Calculated properties

Calculations on KAgBi2O4 [C2/m] with HSE06 with spin-orbit coupling yield a calculated electronic band gap of 2.9 eV.
Calculations on Ru2O5 [C2/c] with PBE0 yield a calculated electronic band gap of 1.8 eV.
Calculations on Zr5FePt3 [P6_3/mcm, hexagonal] with DFT (r2SCAN) yield a calculated electronic band gap of 0.0 eV.
Calculations on K2BaVAs2 [C2/m, monoclinic] with DFT (r2SCAN) yield a calculated electronic band gap of 0.0 eV.
With hybrid DFT (HSE06), we obtain for Cu2MoSe4 [I-42m, tetragonal] a calculated electronic band gap of 1.5 eV.
With hybrid DFT (HSE06), we obtain for SbB3S6 [Cc] a calculated electronic band gap of 3.2 eV.
Calculations on RbNbMo2Te3 [P2_1/m, monoclinic] with hybrid DFT (HSE06) yield a calculated electronic band gap of 0.2 eV.
Calculations on LiMnO(AsO4) [P-1, triclinic] with r²SCAN+U+rVV10 yield a calculated electronic band gap of 1.6 eV.
With hybrid DFT (HSE06), we obtain for α-PbBiVO5 a calculated electronic band gap of 4.0 eV.
With DFT-LDA, we obtain for Na3In2Sn2Bi [Cmcm, orthorhombic] a calculated electronic band gap of 0.0 eV.
With hybrid DFT (HSE06), we obtain for Ba2H3PO4(HPO3)2 [P1, triclinic] a calculated electronic band gap of 7.4 eV.
With DFT (r2SCAN), we obtain for VMn2Co3As3 [Pmmn, orthorhombic] a calculated electronic band gap of 0.0 eV.
With DFT (r2SCAN), we obtain for Sr3YTi2O8 [P4mm, tetragonal] a calculated electronic band gap of 0.0 eV.
With DFT (PBE), we obtain for NaAlSbCl7 [Cc] a calculated electronic band gap of 4.1 eV.
Calculations on ScHS [P63/mmc] with HSEsol yield a calculated electronic band gap of 1.7 eV.
With DFT (r2SCAN), we obtain for RbBrCl2 [I4/mcm, tetragonal] a calculated electronic band gap of 2.7 eV.
With hybrid DFT (HSE06), we obtain for Cs5CuBi2 [R-3m, rhombohedral] a calculated electronic band gap of 0.9 eV.
Calculations on Ca2La2N3I [R-3m] with hybrid DFT (HSE06) yield a calculated electronic band gap of 1.7 eV.
Calculations on Cs2CuInBr6 [Fm-3m, cubic] with hybrid DFT (HSE06) yield a calculated electronic band gap of 0.4 eV.
Calculations on CaHg2I2 [P-3m1, trigonal] with r²SCAN+rVV10 yield a calculated electronic band gap of 1.8 eV.
With DFT (r2SCAN), we obtain for K2Ho4O7 [R32, rhombohedral] (remark: 4f levels left out) a calculated electronic band gap of 2.9 eV.
With DFT (r2SCAN), we obtain for CeNi5Ga3 [Cmcm, orthorhombic] a calculated electronic band gap of 0.0 eV.
Calculations on KPdCl3 [Cmcm, orthorhombic] with DFT (r2SCAN) yield a calculated electronic band gap of 1.3 eV.
With hybrid DFT (HSE06), we obtain for Cs2KLaP2 [Ibam, orthorhombic] a calculated electronic band gap of 1.9 eV.
With hybrid DFT (HSE06), we obtain for K3LuBr6 [P2_1/c, monoclinic] a calculated electronic band gap of 5.9 eV.
With HSEsol, we obtain for Ba5In4Te4S7 [Imm2, orthorhombic] a calculated electronic band gap of 2.0 eV. Experimentally, it has a band gap of 2.13 eV (optical absorption edge).
With r²SCAN+rVV10, we obtain for BaCu6P2 [I4/mmm, tetragonal] a calculated electronic band gap of 0.0 eV.
With DFT (r2SCAN), we obtain for FeCoSi [Pnma, orthorhombic] a calculated electronic band gap of 0.0 eV.
With HSEsol, we obtain for Rb2Pd3S4 [P6_222, hexagonal] a calculated electronic band gap of 2.4 eV.
Calculations on Al3CrO6 [R-3] with r²SCAN+U yield a calculated electronic band gap of 4.1 eV.
With DFT (r2SCAN), we obtain for RbCu2F5 [Pmc2_1, orthorhombic] a calculated electronic band gap of 1.6 eV.
With r²SCAN+U, we obtain for Li4Co5O9 [C2/m, monoclinic] a calculated electronic band gap of 0.0 eV.